According to PET-OMat-S+D3(BJ) (machine-learned potential), CH6BF4N3 (R3m, No. 160) (at 2 GPa) has a volume of 8 Å³ per atom. In experiments on CH6BF4N3 (R3m) at ambient pressure, the volume is 9.73 Å³/atom (diffraction). According to SevenNet-0 (machine-learned potential), Ga4CdSb4Se (Cm, No. 8) has a bulk modulus of 40 GPa. According to HSE06 hybrid DFT, lapieite (NiCuSbS3) has a computed smallest direct gap of 1.424 eV. According to HSE06 hybrid DFT, Au5Si3 (P4/mmm, No. 123) has a density of states within about 0.2 eV of the Fermi level of 0.337 states/eV per atom. At the MACE-MPA-0 (machine-learned potential) level, LiPdSr2As2 (Pmma, No. 51) shows a shear modulus (Hill average) of 27.40 GPa, a Young's modulus (Hill average) of 69.67 GPa, a highest zone-centre vibration of the computed cell of 394.9 cm⁻¹, an energy relative to the Amm2 order of 39.97 meV/atom, a Poisson's ratio (Hill average) of 0.271 and a longitudinal speed of sound in a polycrystal of 4.122 km/s. At the HSE06+D3(BJ) level, SbNO2Cl6 (Cmmm, No. 65) shows a computed smallest direct gap of 1.920 eV. According to MEAM (force field), PtTi3 (Pm-3n, No. 223) (+0.75% shear strain between [110] and [001]) has an energy relative to the unstrained cell of 0.098 meV/atom and a shear stress of 0.255 GPa. According to DD-r²SCANH, C6H6F8O6 (C2/c) (at 2 GPa) has a computed smallest direct gap of 9.622 eV. At the HSE06 hybrid DFT level, Ta2Ba4O9 (P63/m, No. 176) (+2.4% uniaxial strain along [1-100]) shows a lattice constant a of 6.189 Å, a lattice constant c of 16.36 Å, a density of 6.562 g/cm³, a mean distance to the nearest neighbour of 2.146 Å, a shortest distance from Ta to its first shell of neighbours of 1.892 Å and a longest distance from Ta to its first shell of neighbours of 1.897 Å. In experiments on unstrained Ta2Ba4O9 (P63/m), a = 6.189, c = 16.128 Å (diffraction). At the PET-OMat-S (machine-learned potential) level, Fe7Nb2 (Fmmm, No. 69) shows a lowest optical phonon at the zone centre (negative if imaginary) of 78.30 cm⁻¹. At the MS2 level, ReNb (Cmmm, No. 65) shows a formation energy of -0.1 eV per atom. According to r2SCAN meta-GGA, Co6BSnPb (P4/nmm) has a density of states within about 0.4 eV of the Fermi level of 0.924 states/eV per atom, a spin polarisation near the Fermi level of -56.43 % and a largest spin moment on one atom of 1.429 μB.